First-principles data

Q: What does SevenNet-0 (machine-learned potential) give for ordered Sc₀.₇₅In₀.₂₅N [C2/m] (C2/m chemical order, 46% hetero-pairs)?
A: The energy per atom referenced to the C2/m-ordered phase with 42% unlike pairs is 5.377 meV atom⁻¹.

Task: estimate the PBEsol result for W₂MoO₉ [Cmmm] (-1.5% axial strain in the [010] direction).
Answer: atomic volume 15 A^3/atom

Q: What does PBE give for TiTaSiGe [Pmmm] (+1% axial strain in the [100] direction)?
A: The DOS near EF (about ±0.2 eV) is 0.487 states/eV per atom, the total energy per atom referenced to zero strain is 0.706 meV atom⁻¹ and the σ (uniaxial, tension positive) is 1.478 GPa.

Q: What does PBEsol give for AlCoO₃ [Pm3̄m]?
A: The calculated density is 4.727 g/cm3, the mean nearest-neighbour distance is 1.954 Å, the a-axis lattice constant is 3.610 Å and the average Al-site bond length (12 nearest neighbors) is 2.553 Å.

Q: What does PBEsol give for PbY2ZrO6 [R32] (on the lattice of PbSc2ZrO6)?
A: The computed minimum direct band gap is 1.871 eV.

Task: estimate the PBE0@PBE result for CdHg₂S₃ [C2].
Answer: computed band gap 2.7 eV

Task: estimate the PBEsol result for HfZrO4 [Pc] (-1.5% biaxial strain in the (001) plane).
Answer: total energy per atom referenced to zero strain 7.782 meV atom⁻¹ and average in-plane stress (tensile positive) -7.404 GPa

Task: estimate the r2SCAN result for MnNiAl₂ [P4/mmm] (remark: doubtful: it includes the strain energy of another functional's geometry).
Answer: ΔEf -0.5 eV per atom

Q: What does MACE-MPA-0 (machine-learned potential) give for HfNb₂C₂Si [P3m1]?
A: The single-crystal elastic constant C44 is 81.38 GPa.

Q: What does optB88-vdW give for a two-dimensional (2D) nanosheet of PbO₂?
A: The computed minimum direct band gap is 1.509 eV.

Experimentally, unstrained Se (P3121) has a = 4.364 Å (300 K). Experimentally, unstrained Se (hexagonal (metallic), P3121) has a density of 4.79 g/cm³.
Task: estimate the PBE+D3(BJ) result for trigonal Se (-0.5% (0001) biaxial strain).
Answer: a-axis lattice constant 4.042 Å, lattice constant c 5.148 Å, calculated density 5.402 g/cm3, mean nearest-neighbour distance 2.447 Å, minimum first-shell distance around Se 2.447 Å and maximum distance from Se to its first-shell neighbors 2.447 Å

Task: estimate the PBE result for ordered Nb₀.₅Ta₀.₅P [P6̄m2].
Answer: mean Fermi velocity ⟨vF⟩ 3.698 10⁵ m/s

Task: estimate the GLLB-SC result for ordered Cd₀.₅Zn₀.₅SiO₃ [R3] (+1.5% (0001) biaxial strain).
Answer: CBM effective mass 0.36 m_e

Q: What does PBE give for SmFe₂Ni₃P₃ [Cmcm]?
A: The atomic volume is 13 A^3/atom.

In the lab, BaI2 (Pnma) shows a volume of 42.18 Å³/atom (diffraction).
Task: estimate the PBEsol+D3(BJ) result for BaI₂ [P3̄m1].
Answer: atomic volume 47 A^3/atom

Task: estimate the PET-OMat-S+D3(BJ) (machine-learned potential) result for Sc₂PCl₂Br [P2/m] (remark: without LO-TO splitting).
Answer: highest phonon wavenumber at q = 0 (without LO–TO splitting) 430 cm⁻¹